{"compound": "Ni2PtF8", "space_group": "C2/m", "system": "(001) surface, 4.2 Å film", "method": "MACE-MPA-0 (machine-learned potential)", "remark": "not the ground state", "surface formation energy [J m-2]": 0.31}
{"compound": "tritin tetroxide", "space_group": "P2_1/c, No. 14", "system": "Pt replacing Sn (Pt_Sn) (6-fold site), 1 in 12", "method": "DSH", "calculated largest energy gap near the Fermi level [eV]": 2.412, "calculated highest occupied to lowest unoccupied eigenvalue gap [eV]": 2.412, "experiment": "Sn3O4 (P21/c): band gap = 2.61 eV (nanostructure, diffuse reflectance)"}